CCl2F2 (space group Fdd2) (at 6 GPa) was studied in rVV10, where its volume per atom equals 15.0 Å³/atom. TiCuZnIn (space group F-43m) was studied in PBEsol, where its volume per atom equals 15.4 Å³/atom. Within PBEsol, Fr2LuAgI6 (space group Fm-3m) is found to have a volume per atom of 41.1 Å³/atom. Ti2Pd3Ag (space group P4mm) was studied in PBEsol, where its volume per atom equals 15.3 Å³/atom. Within SevenNet-l3i5 (machine-learned potential), CaF6Mn (space group R-3, no. 148) (+1.5% isotropic strain within the (0001) plane) is found to have a volume per atom of 17.1 Å³/atom. Within PET-OMAD-S (machine-learned potential), Cd4SeTe3 (space group Pm, no. 6) (-1% isotropic strain within the (001) plane) is found to have a volume per atom of 32.4 Å³/atom. Within r²SCAN, AlS4W (space group P21/c, no. 14) is found to have a volume per atom of 18.4 Å³/atom. Within r²SCAN, CaCd2Cs2Se4 (space group C2/m, no. 12) (-1% isotropic strain within the (010) plane) is found to have a volume per atom of 32.0 Å³/atom. Within PBEsol, Cu4SSe7Sn2Zn2 (space group P1, no. 1) (P = 3 GPa) is found to have a volume per atom of 21.3 Å³/atom. Within r²SCAN, ilmenite CdO3Sn (-1.2% isotropic strain within the (10-10) plane) is found to have a volume per atom of 12.8 Å³/atom. Within HISS, CrH5Rb2 (space group P4/mmm, no. 123) (remark: not the ground state) is found to have a volume per atom of 17.9 Å³/atom. BaPdTe (space group F-43m, no. 216) was studied in PBEsol, where its volume per atom equals 29.1 Å³/atom. Within SevenNet-0 (machine-learned potential), AgAl4Si (space group I41/amd) is found to have a volume per atom of 18.4 Å³/atom. Within r²SCAN+D3(BJ)-ATM, Br3RbSn (space group R-3c, no. 167) is found to have a volume per atom of 37.2 Å³/atom. Within TPSS, Cl6Cs2KLa (space group Fm-3m, no. 225) is found to have a volume per atom of 39.9 Å³/atom. MgO3Ti (space group Cmcm, no. 63) was studied in MACE-MPA-0+D3(BJ) (machine-learned potential), where its volume per atom equals 9.7 Å³/atom. When MgO3Ti (R-3) is measured, the volume is 10.25 Å³/atom (diffraction).